[r2SCAN meta-GGA] Co4Pt5(301) surface in I4/mmm, tetragonal: Ead (intact H2O, r2SCAN) = -0.61 eV
[G0W0 with spin-orbit coupling] LiCdInSe3 in Cm, monoclinic: calculated bandgap = 2.37 eV
[r²SCAN-L] pyrochlore lutetium stannate, element: O: average σ_iso(¹⁷O) = 59 ppm, σ(¹⁷O) spread between sites = 153 ppm
[r²SCAN+rVV10] chrome carbide in Cmcm, orthorhombic: shear elastic modulus = 154 GPa, Young's modulus (Y) = 382 GPa [expt.: Cr3C2 (Pnma): shear modulus = 182 GPa (polycrystal, ultrasonic interferometry); Cr3C2 (orthorhombic, Pnma): Young's modulus = 373 GPa (ceramic)]
[r²SCAN, against HSE06's band edges] triclinic bismuth niobate, interstitial antimony atom (Sb(i)): depth of the donor charge transition level from the CBM = 0.79 eV, acceptor level above the VBM = 3.06 eV, depth of the defect's deepest level from the nearer band edge = 1.82 eV
[HSE06 hybrid DFT] copper(II) arsenate in P-1, triclinic: volume = 12.3 Å^3/atom [expt.: Cu3(AsO4)2 (P21/c): volume = 11.37 Å³/atom (diffraction)]
[r²SCAN+U] CaTiMo(AsO4)3(10-11) surface in R3c, rhombohedral: E_surf = 0.69 J m⁻²
[r2SCAN meta-GGA] Zr4Ga3Ge(111) surface in Pmm2, orthorhombic, slab: large: energy of hydrogen adsorption with the regularized-restored SCAN (r²SCAN) functional = -0.79 eV, energy of nitrogen adsorption with the regularized-restored SCAN (r²SCAN) functional = -2.02 eV, E_ads(H) − E_ads(N) (r2SCAN) = 1.23 eV
[HSE06 hybrid DFT] In2SnO5 in Pnma: calculated bandgap = 2.51 eV
[HSE06 hybrid DFT] SrGeO2(OH)2 in Cc, monoclinic: volume = 11.7 Å^3/atom
[r²SCAN+rVV10] ZrSBr(001) surface in Pmmn, orthorhombic: E_vac − EF = 5.01 eV
[r2SCAN meta-GGA] ordered Sn0.5Si0.5Se2 in I-4, tetragonal: magnetization M = 0.00 μ_B/atom
[r2SCAN meta-GGA] AgGaSeS in Cc, (11-1) surface: E_surf = 0.40 J m⁻²
[r2SCAN meta-GGA] Co4Ni3 in P6_3/m, hexagonal, interstitial chlorine atom (Cl(i)): binding energy Eb of one inserted Cl atom = -4.64 eV, partial atomic volume of a single added Cl atom = 23.4 Å^3, net spin moment change of the simulation cell after inserting one chlorine atom = -0.03 Bohr magnetons
[r2SCAN meta-GGA] Cr12Rh17 in I-43m, cubic, neutral chromium vacancy (V(Cr)), Cr-rich: E_form = 1.17 eV
[r2SCAN meta-GGA] ScTi4N5 in Immm: γ (most stable face and termination) = 1.45 J m⁻², WF of the most easily formed facet in its most stable termination = 2.61 eV